CoGe₄Ni₂Pd (Pm) by MACE-MPA-0 (machine-learned potential) => Voigt–Reuss–Hill shear modulus 53.78 GPa, Young's modulus (Voigt–Reuss–Hill average) 141.5 GPa, ν (Hill average) 0.315, speed of sound (longitudinal, polycrystalline) 4.892 km/s, S-wave velocity of the polycrystalline material 2.541 km/s, Θ_D (elastic) 348.9 K
InGaAl4N6 (Cm), -2% biaxial strain in the (010) plane by GGA-PBE => longest In–X distance (X = first-shell neighbor) 2.137 angstrom, strain component in the direction normal to (010) 1.417 %
Li₂O₃Te (Cc), ε_biax = -0.5% in the (100) plane by DFT-LDA => unit-cell edge length a 5.415 angstrom, lattice constant b 9.205 angstrom, c-axis length 6.077 angstrom, calculated density 4.500 g cm⁻³, mean nearest-neighbour (NN) spacing 1.908 angstrom, d_min(O–first shell) 1.884 angstrom
ordered CdBiS₂I₀.₅Br₀.₅ (Cm) by PET-OMAD-S (machine-learned potential) => mean atomic volume 25.2 Å^3/atom
AuBr (P42/ncm), -3% uniaxial strain along [100] by PBE+D3(BJ) => elastic strain energy 1.096 meV per atom, uniaxial stress σ (positive in tension) -0.431 GPa
LiCuHgI4 (P222) by GGA-PBEsol => B_0 23 GPa
O₁₀Ta₃V (Amm2) by GGA-PBE (remark: doubtful: the cell's symmetry or starting geometry may have kept it from a lower structure) => conduction-band effective mass 1.38 m_0
rhombohedral Bi (R-3m) by GGA-PBE => mean atomic volume 37.2 Å^3/atom [measured: volume = 35.38 Å³/atom (diffraction)]